First-principles data

r²SCAN predicts that Mo5Ag2 (Fmmm) (-1.5% biaxial strain in the (001) plane) has a density of states within about 0.2 eV of the Fermi level of 0.659 states/eV per atom, an energy relative to the unstrained cell of 10.38 meV/atom and a mean in-plane stress, positive in tension of -6.953 GPa.
PBE gives Au a density of states within about 0.2 eV of the Fermi level of 0.293 states/eV per atom, a mean Fermi velocity of 13.28 10⁵ m/s, a shear modulus (Hill average) of 19.38 GPa, a Young's modulus (Hill average) of 55.55 GPa, an elastic constant C11 of 153.4 GPa and an elastic constant C12 of 130.9 GPa. Measurements on it find a shear modulus of 27 GPa (fcc), a Young's modulus of 79 GPa, a C11 of 194 GPa (single crystal) and a C12 of 162 GPa (cubic, single crystal, 298 K, adiabatic).
PBE predicts that TiC (P63/mmc) has a density of states within about 0.2 eV of the Fermi level of 0.127 states/eV per atom and an energy relative to the rocksalt structure of 246.6 meV/atom.
LDA+SOC predicts that ZrCd2 (I4/mmm) has a density of states within about 0.2 eV of the Fermi level of 0.606 states/eV per atom and a mean Fermi velocity of 5.639 10⁵ m/s.
PBE+D3(BJ) gives TiSSe (C2/m) a density of states within about 0.2 eV of the Fermi level of 0.218 states/eV per atom, a shear modulus (Hill average) of 31.12 GPa and a Young's modulus (Hill average) of 75.17 GPa.
vdW-DF-cx predicts that ordered Sn0.5Ge2.5V2 (Imm2) (using the SnSi4Ge5 cell parameters) (remark: doubtful) has a density of states within about 0.2 eV of the Fermi level of 0.843 states/eV per atom, a spin polarisation near the Fermi level of 11.64 % and a largest spin moment on one atom of 1.280 μB.
r²SCAN predicts that Au3CuIn2 (P-6m2) (P = 12 GPa) has a density of states within about 0.2 eV of the Fermi level of 0.171 states/eV per atom.
r²SCAN predicts that a sheet of TaSe2 (+0.75% uniaxial strain along a shortest lattice vector) has a density of states within about 0.2 eV of the Fermi level of 0.770 states/eV per atom, an energy relative to the unstrained cell of 0.573 meV/atom and a uniaxial stress, positive in tension of 0.693 N/m.
PBE gives Pb2ZrNbO6 (P4/mmm) a density of states within about 0.2 eV of the Fermi level of 0.375 states/eV per atom.
LDA predicts that MnFeCoNi (Pmm2) (remark: doubtful: the run may have ended in a false, metastable or unconverged electronic or spin state) has a density of states within about 0.2 eV of the Fermi level of 1.962 states/eV per atom, a mean Fermi velocity of 1.932 10⁵ m/s and a largest spin moment on one atom of 0.001 μB.
PBEsol predicts that Mn2Ir4HgGe (R-3m) (-1.5% biaxial strain in the (0001) plane) has a density of states within about 0.2 eV of the Fermi level of 0.580 states/eV per atom, a spin polarisation near the Fermi level of 85.99 % and a largest spin moment on one atom of 3.389 μB.
PBE predicts that K2MoCl3Br3 (R3m) (-1.5% [0001] uniaxial strain) has a density of states within about 0.2 eV of the Fermi level of 0.614 states/eV per atom, a spin polarisation near the Fermi level of 100 %, a largest spin moment on one atom of 1.630 μB, an energy relative to the unstrained cell of 0.545 meV/atom and a uniaxial stress, positive in tension of -0.277 GPa.
PBE gives Zr6AgGa2 (P-62m) (using the Zr6CoGa2 cell parameters) a density of states within about 0.2 eV of the Fermi level of 1.012 states/eV per atom.
SCAN predicts that In2PSb (P3m1) (-0.5% biaxial strain in the (11-20) plane) (remark: doubtful: the k-mesh, or the interpolation on it, may be too coarse) has a density of states within about 0.2 eV of the Fermi level of 0.042 states/eV per atom.
rev-vdW-DF2 predicts that Sc2Bi2S3 (R-3m) (using the Sc2Bi2Se3 cell parameters) has a density of states within about 0.2 eV of the Fermi level of 0.842 states/eV per atom.
PBEsol gives TiCoNiSi6 (P3m1) (applied [0001]–[11-20] shear of +1.5%) a density of states within about 0.2 eV of the Fermi level of 0.253 states/eV per atom, an energy relative to the unstrained cell of 1.036 meV/atom and a shear stress of 1.604 GPa.
PBE predicts that a two-dimensional crystal of NbWSe4 (using the NbWS4 cell parameters) has a density of states within about 0.2 eV of the Fermi level of 0.648 states/eV per atom.
PBE gives FePd (R-3m) ((0001) plane strained biaxially by -1%) a density of states within about 0.2 eV of the Fermi level of 0.796 states/eV per atom, a mean Fermi velocity of 4.057 10⁵ m/s, a spin polarisation near the Fermi level of -65.58 % and a largest spin moment on one atom of 2.904 μB. As measured, unstrained FePd (CuAuI type, P4/mmm) has an ordered moment of 2.85 μB (for Fe).
PBEsol predicts that LaAgO3 (Pm-3m) (P = 5 GPa) has a density of states within about 0.2 eV of the Fermi level of 0.167 states/eV per atom.
PBEsol predicts that SnSi2 (Imma) (remark: doubtful) has a density of states within about 0.2 eV of the Fermi level of 0.117 states/eV per atom.
PBE predicts that B2 HfCo (Pm-3m) (remark: doubtful) has a density of states within about 0.2 eV of the Fermi level of 0.837 states/eV per atom, a spin polarisation near the Fermi level of 3.25 %, a Drude plasma energy (mean over directions) of 5.002 eV and a resistivity times mean free path, ρλ (mean over directions) of 9.794 10⁻¹⁶ Ω m².
r²SCAN predicts that ZrTi3Si3Ge (Pm) ((001) plane strained biaxially by +1.2%) has a density of states within about 0.2 eV of the Fermi level of 0.361 states/eV per atom, an energy relative to the unstrained cell of 3.677 meV/atom and a mean in-plane stress, positive in tension of 3.161 GPa.
PBE predicts that ScTaFe3Pt3 (P-4m2) ((001) plane strained biaxially by +1%) has a density of states within about 0.2 eV of the Fermi level of 0.620 states/eV per atom, a spin polarisation near the Fermi level of -85.28 %, a largest spin moment on one atom of 2.252 μB, an energy relative to the unstrained cell of 2.362 meV/atom and a mean in-plane stress, positive in tension of 2.420 GPa.
PBEsol gives beta-brass (CuZn) a density of states within about 0.2 eV of the Fermi level of 0.253 states/eV per atom, a mean Fermi velocity of 12.81 10⁵ m/s, a Drude plasma energy (mean over directions) of 9.592 eV and a resistivity times mean free path, ρλ (mean over directions) of 7.230 10⁻¹⁶ Ω m².
r²SCAN predicts that ordered Hf0.25Zr0.75Si (Pm) has a density of states within about 0.2 eV of the Fermi level of 0.220 states/eV per atom.
LDA predicts that antiperovskite Co3SnC (Pm-3m) (ISPIN = 1) has a density of states within about 0.2 eV of the Fermi level of 1.144 states/eV per atom and an energy relative to the ferromagnetic start of 2.76 meV per Co atom.
r²SCAN gives HfZr2TiSi4 (Pmm2) a density of states within about 0.2 eV of the Fermi level of 0.393 states/eV per atom.
PBE+D3(BJ) predicts that Li2AuBi (F-43m) has a density of states within about 0.2 eV of the Fermi level of 0.120 states/eV per atom.
LDA predicts that ordered Sn2.5Ge0.5C2 (R3m) ((0001) plane strained biaxially by -0.75%) has a density of states within about 0.2 eV of the Fermi level of 0.206 states/eV per atom.
r2SCAN+rVV10 predicts that Ga2NP (P-6m2) (remark: doubtful) has a density of states within about 0.2 eV of the Fermi level of 0.036 states/eV per atom.
PBEsol predicts that HfTiB2 (P21/m) (+0.5% biaxial strain in the (001) plane) has a density of states within about 0.2 eV of the Fermi level of 0.518 states/eV per atom.
r2SCAN+rVV10 gives Ni2NBr (P3m1) (P = 15 GPa) a density of states within about 0.2 eV of the Fermi level of 0.896 states/eV per atom.